{"formula": "Ga2AlP3 (gallium aluminum phosphide)", "sg": "I-4m2, tetragonal", "case": "(001) biaxial strain, ε = +0.75%", "xc": "r2SCAN", "atomic volume [Å3/atom]": 20.5}
{"formula": "Au-Cu compound AuCu", "sg": "Pm-3m, cubic", "xc": "OFR2", "formation enthalpy [eV per atom]": -0.04, "measured": "AuCu (P4/mmm): formation enthalpy -18 kJ/mol (at 320 K, by liquid tin solution calorimetry)"}
{"formula": "BaCaAg2Te2F2", "sg": "P4mm", "xc": "r2SCAN", "computed E_g^dir [eV]": 1.831}
{"formula": "AlBN2", "sg": "Pm, monoclinic", "case": "(100) biaxial strain, ε = +2.4%", "xc": "r²SCAN+rVV10", "lowest ω_opt(Γ) (< 0 if imaginary) [cm^-1]": 281.6, "mean κ_lat (T = 300 K) [W/m-K]": 57.10, "directionally averaged lattice thermal conductivity at 300 K without isotope scattering [W/m-K]": 57.76}
{"formula": "ZrSn2Se6", "sg": "R-3", "xc": "r²SCAN+D3(BJ)", "atomic volume [Å3/atom]": 26.5}
{"formula": "TiS", "sg": "I41md", "xc": "CHGNet 0.3.0 (machine-learned potential)", "atomic volume [Å3/atom]": 14.9, "measured": "TiS (R-3m): volume 14.86 Å³/atom (diffraction)"}
{"formula": "1T-SnSe2", "case": "(0001) biaxial strain, ε = +3%", "xc": "HSE12s", "computed bandgap energy [eV]": 1.04, "measured": "unstrained SnSe2 (CdI2 type (C6), P-3m1): band gap 1.0 eV (indirect)"}
{"formula": "LiCO3", "sg": "R-3c, rhombohedral", "xc": "r2SCAN", "density [g/cm^3]": 2.330, "mean nearest-neighbour distance [Å]": 1.443, "unit-cell parameter a [Å]": 4.591, "lattice parameter c [Å]": 15.69, "mean bond length between the Li site and its 6 nearest neighbours [Å]": 2.124}